We ran LAK on K2SiO3 (P21/c) and found that its volume is 16.6 Å³/atom. When it is measured, the volume is 16.80 Å³/atom (diffraction).
When corundum-type Ta$_2$Mg$_4$O$_9$ is calculated with r2SCANh (remark: of the electrons alone, at long wavelengths), the refractive index is 1.87 and the refractive index anisotropy (Δn) is 0.0193.
We ran PBE0 on Magnéli phase V$_5$O$_9$ and found that its theoretical electronic band gap is 2.24 eV. When it is measured, the band gap is 0.2 eV.
We ran LAK on cobalt antimonide (CoSb$_3$) (Im$\bar{3}$) and found that its longitudinal elastic wave velocity is 4.61 km s⁻¹, its S-wave velocity V$_S$ is 2.87 km s⁻¹ and its Debye temperature θ$_D$ is 323 K. Experimentally, it has a longitudinal speed of sound of 4.59 km/s, a transverse speed of sound of 2.64 km/s (skutterudite, 298 K, 99.5% dense) and a Debye temperature of 307 K (skutterudite, 298 K, from elastic constants, 99.5% dense).
We ran HSE06+D3 on alpha-Ca and found that its G$_{iso}$ is 10.5 GPa, its isotropic Young's modulus is 26.4 GPa, its ν (polycrystalline) is 0.258, its elastic stiffness c11 is 24.3 GPa, its elastic stiffness c12 is 15.1 GPa and its elastic stiffness c13 is 15.1 GPa. As measured, it has a shear modulus of 7.38 GPa (348 K), a Young's modulus of 20.7 GPa, a Poisson's ratio of 0.31 (348 K), a C11 of 28 GPa and a C12 of 18 GPa.
When VNaSi$_2$O$_6$ pyroxene is calculated with BEEF-vdW, the bulk modulus B is 110 GPa. As measured, it has a bulk modulus of 114.7 GPa (single crystal, single-crystal XRD in diamond-anvil cell to 11 GPa).
When B2 ScAg (Pm-3m) is calculated with rVV10, the volume is 20.4 Å³/atom. As measured, it has a volume of 19.86 Å³/atom (diffraction).
We ran vdW-DF3-opt2 on lithium platinum boride (Li$_2$Pt$_3$B) (P4$_3$32) and found that its E$_f$ is -0.55 eV per atom.
We ran PBE0 on spinel Ga$_2$ZnO$_4$ and found that its highest Γ phonon frequency (with NAC) is 718 cm^-1.
We ran revPBE on rock-salt RbF (Fm$\bar{3}$m) and found that its longitudinal elastic wave velocity is 3.17 km s⁻¹, its S-wave velocity V$_S$ is 1.82 km s⁻¹ and its Debye temperature θ$_D$ is 204 K. Experiment gives RbF (Fm-3m) a longitudinal speed of sound of 3.42 km/s (rock salt, polycrystal), a transverse speed of sound of 1.828 km/s (rock salt, 295 K, Hill average of single-crystal constants, ultrasonic pulse) and a Debye temperature of 228 K.
We ran AM05 on Ca(OH)2 (P-3m1) and found that its theoretical minimum vertical gap between the valence and conduction bands is 4.24 eV.
We ran PET-MAD (a learned potential that was trained on r2SCAN), at its own relaxed structure and not DFT's on Rh$_2$Lu Laves phase and found that its E$_f$ is -0.77 eV per atom.